Q: What does DFT-PBEsol give for ordered MgS$_{0.5}$Se$_{0.5}$ (space group P3m1, no. 156)?
A: The single-crystal elastic constant C33 is 73.37 GPa, the single-crystal elastic constant C44 is 15.29 GPa, the VRH Poisson's ratio is 0.361, the aggregate compressional wave velocity V$_{P}$ is 5.205 km/s, the transverse sound velocity v$_{t}$ of the polycrystalline aggregate is 2.426 km/s and the θ$_{D}$^el is 281.0 K.

In experiments on AlP (F-43m), the band gap is 2.4 eV (zincblende, indirect).
Q: What does GW (G₀W₀@PBE) give for zinc-blende AlP (space group F-43m)?
A: The computed band-gap energy is 2.34 eV.

Task: estimate the DFT (LDA) result for GdRu$_{2}$ (space group Fd-3m, no. 227) ((001) plane strained biaxially by +1.2%).
Answer: ρ 11.66 g/cm3, ⟨d$_{NN}$⟩ 2.752 Å, shortest center-to-vertex distance in the Gd coordination polyhedron 3.032 Å, distance from Gd to its farthest first-shell neighbor 3.216 Å and (001) out-of-plane strain -1.937 %

Task: estimate the DFT-PBE result for wurtzite beryllium telluride.
Answer: volume per atom 22.7 Å3/atom

Task: estimate the PET-MAD-S 1.6 (machine-learned potential) result for Ga$_{4}$NP$_{2}$As (space group Amm2, no. 38) (pressurized to 8 GPa).
Answer: volume per atom 17.1 Å3/atom

Task: estimate the CHGNet 0.3.0 (machine-learned potential) result for tetragonal strontium disilicide (+2.4% [001] uniaxial strain).
Answer: ΔE vs. the undeformed cell 1.563 meV/atom and uniaxial tensile stress (negative in compression) 0.939 GPa

Q: What does DFT-PBEsol give for LuTlTe2 (space group I4/mcm)?
A: The E$_{form}$ is -0.75 eV/atom.

Q: What does PET-OMat-S (machine-learned potential) give for NbV$_{3}$O$_{8}$ (space group P2/m, no. 10)?
A: The incompressibility is 188 GPa.

Task: estimate the PET-OMat-S (machine-learned potential) result for K$_{3}$Mo$_{2}$O$_{7}$Br (space group P6$_{3}$/mmc, no. 194).
Answer: volume per atom 19.9 Å3/atom

Q: What does rSCAN give for MoReS$_{4}$ (space group P-6m2, no. 187)?
A: The computed band-gap energy is 0.00 eV.

Task: estimate the DFT-PBE result for CoAuSn$_{8}$ (space group C222, no. 21) (remark: doubtful: it includes the strain energy of another functional's geometry).
Answer: E$_{form}$ -0.05 eV/atom

Task: estimate the rev-vdW-DF2 result for Ge2As2Te5 (space group P-3m1) (at 1 GPa) (remark: doubtful: the gap is so narrow that the bands may be inverted).
Answer: effective mass of electrons 0.08 m₀

Task: estimate the vdW-DF-cx result for cesium lead trifluoride (space group I4/mcm, no. 140).
Answer: computed band-gap energy 3.11 eV

Q: What does DFT-PBE give for Pd$_{3}$Au$_{3}$Sn$_{2}$ (space group Pmm2, no. 25) (pressurized to 12 GPa)?
A: The density of states N(E) averaged over approximately E$_{F}$ ± 0.2 eV is 0.367 states/eV per atom.

Q: What does DFT (r2SCAN) give for cuprostibite (dicopper antimonide) (-0.5% [110] uniaxial strain)?
A: The ⟨ε$_{⊥}$⟩ is 0.176 %.

Q: What does DFT-PBEsol give for hexagonal close-packed rhenium (+1.5% biaxial strain in (0001), no Poisson relaxation)?
A: The ⟨d$_{NN}$⟩ is 2.745 Å, the shortest center-to-vertex distance in the Re coordination polyhedron is 2.745 Å and the distance from Re to its farthest first-shell neighbor is 2.792 Å.

As measured, unstrained Ba2ZnS3 (Pnma) has a band gap of 3.18 eV (powder, optical absorption spectrum).
Task: estimate the HSE06@PBE result for Ba$_{2}$ZnS$_{3}$ (space group Pnma, no. 62) ((001) plane strained biaxially by -1%).
Answer: computed band-gap energy 3.01 eV

Q: What does DFT-PBEsol give for MgCu$_{3}$O$_{4}$ (space group Pm, no. 6)?
A: The E$_{form}$ is -1.00 eV/atom.

Experiment gives unstrained RbLuSe2 (R-3m) a volume of 29.06 Å³/atom (153 K, diffraction).
Task: estimate the DFT-PBE result for RbLuSe$_{2}$ (space group R-3m, no. 166) (-3% [0001] uniaxial strain).
Answer: volume per atom 29.5 Å3/atom

Task: estimate the GW (G₀W₀@PBEsol) result for Na2YAuCl6 (space group Fm-3m) (at 6 GPa).
Answer: computed min. direct gap 3.810 eV

Q: What does DFT-PBE give for Y$_{4}$P$_{3}$F$_{3}$ (space group P2/m, no. 10) (remark: without LO-TO splitting)?
A: The highest phonon wavenumber at q = 0 (without LO–TO splitting) is 519 cm⁻¹.

Task: estimate the DFT (r2SCAN) result for hcp Rh (space group P63/mmc) (+0.5% uniaxial strain along [0001]) (remark: doubtful).
Answer: ⟨v$_{F}$⟩ 3.937 10⁵ m/s

Q: What does vdW-DF2 give for CdIn$_{2}$HfO$_{6}$ (space group P-6m2, no. 187) (same cell size and shape as MgIn$_{2}$HfO$_{6}$)?
A: The density of states N(E) averaged over approximately E$_{F}$ ± 0.2 eV is 0.111 states/eV per atom.

Q: What does DFT-PBE give for BeMg$_{3}$O$_{4}$ (space group Cm, no. 8) (remark: doubtful)?
A: The m$_{h}$* (harmonic average over directions) is 1.191 m₀.